| Compound | Space group | System | Functional | Remark | Result | expt. |
|---|---|---|---|---|---|---|
| tetragonal YZn₁₂ | I4/mmm, No. 139 | - | r²SCAN | - | density 7.40 g/cm³; energy above competing phases 0 meV/atom; cohesive energy 1.89 eV/atom; states at Fermi level 0.18 per eV per atom | - |
| orthorhombic Ti₂NbAl | Cmcm, No. 63 | - | r2SCAN+rVV10 | - | frequency of ⁹³Nb's highest NQR line 2.38 MHz | - |
| orthorhombic CsAgP₂ | Pcca, No. 54 | - | r2SCAN+rVV10 | - | net moment 0.00 μB per atom | - |
| KNO2 | P21/c | - | r²SCAN | - | highest vibration at Γ, without the longitudinal shift 1358 cm⁻¹; strongest Raman line between 120 and 400 cm⁻¹ 139 cm⁻¹; scattering efficiency of the strongest Raman line between 120 and 400 cm⁻¹ 66.8 10⁻⁹ per cm and steradian; scattering efficiency of all the Raman lines between 120 and 400 cm⁻¹, longitudinal ones aside 238.1 10⁻⁹ per cm and steradian; share of the strongest Raman line between 120 and 400 cm⁻¹ in the spectrum's area 17 % | - |
| tetragonal MgPt₂Ga₂Ge | P-4m2, No. 115 | - | r²SCAN | - | share of sunlight that a flat surface absorbs 27 %; plasmonic quality −ε1/ε2 at 532 nm 0.90; reflectance at 532 nm 61 %; transmittance of daylight through a film 10 nm thick 45 %; contrast of the reflectance between polarisations at 532 nm 13 points; ratio of the second-greatest to the greatest of the three principal plasma energies 1 | - |
| rhombohedral Sc₃CS₂ | R-3m, No. 166 | - | GGA-PBEsol | - | resistivity at 300 K 26.3 μΩ cm | - |
| Ag3SBr | Pm-3m | - | HSE | - | theoretical least direct gap 2.87 eV | - |
| rhombohedral potassium hexafluoroiodate | R-3, No. 148 | - | HSE | - | theoretical band gap 5.04 eV | - |
| monoclinic DyWN₂ | C2/m, No. 12 | - | PET-OMat | - | rise of pressure for each kelvin at fixed volume and 300 K by a learned potential 3.96 MPa/K | - |
| AgS | P32 | - | r²SCAN | - | density 5.44 g/cm³; energy above competing phases 65 meV/atom; cohesive energy 2.95 eV/atom | - |
| MgNiZnGe | F-43m | - | r²SCAN | - | volume 14.2 Å³ per atom | - |
| orthorhombic Mg₂ZnReN₄ | Pmn2₁, No. 31 | - | r²SCAN | - | largest atomic moment 0.33 μB; magnetisation 0.00 T; lead of parallel spins over the best other order -3.7 meV per magnetic atom | - |
| demicheleite-(Cl) (bismuth sulfochloride) | - | - | r2SCAN+D4 | - | density 5.87 g/cm³; energy above competing phases -36 meV/atom | density 6.04 g/cm³ (298 K, X-ray) |
| rhombohedral Li₃OF | R-3m, No. 166 | - | r²SCAN | - | energy of formation -2.43 eV per atom | - |
| monoclinic lutetium oxyhydroxide | P2₁/m, No. 11 | - | r²SCAN | - | electronic permittivity by r2SCAN 3.58 | - |
| Li3LuF6 | C2 | - | HSE | - | theoretical band gap 9.39 eV | - |
| monoclinic TaNbO₂I₄ | Cm, No. 8 | - | r2SCAN+rVV10 | - | net moment 0.00 μB per atom | - |
| tetragonal tellurium dioxide | I4₁/a, No. 88 | - | r2SCAN+rVV10 | - | volume 16.4 Å³ per atom | TeO2 (P41212): volume 14.70 Å³/atom (diffraction) |
| orthorhombic AgSbI₄ | Imma, No. 74 | - | r2SCAN+rVV10 | - | volume 37.0 Å³ per atom | - |
| trigonal Li₂BiSBr₃ | P3m1, No. 156 | - | r2SCAN+D4 | - | energy of formation -1.23 eV per atom | - |
| tetragonal Cs₃CdI₅ | I4/mcm, No. 140 | - | r2SCAN+rVV10 | - | density 4.51 g/cm³; energy above competing phases -2 meV/atom; cohesive energy 2.67 eV/atom | - |
| orthorhombic InTiTaN₄ | Ima2, No. 46 | - | r²SCAN | without LO-TO splitting | top optical phonon 809 cm⁻¹ | - |
| hexagonal La2O2S | P-3m1 | temperature: 300 | Boltzmann equation in PET-MAD, on a structure that the potential relaxed and DFT didn't | - | share of the lattice thermal conductivity that is tunnelling between modes at 300 K by the Boltzmann equation in a learned potential 1 %; share of the heat-carrying phonons' scattering that is by four-phonon collisions at 300 K by the Boltzmann equation in a learned potential 4 %; free path beyond which half of the heat is carried at 300 K by the Boltzmann equation in a learned potential 65.9 nm | - |
| rhombohedral Ba₂ZrTeO₆ | R3m, No. 160 | - | r²SCAN | - | density 6.27 g/cm³; cohesive energy 5.60 eV/atom | - |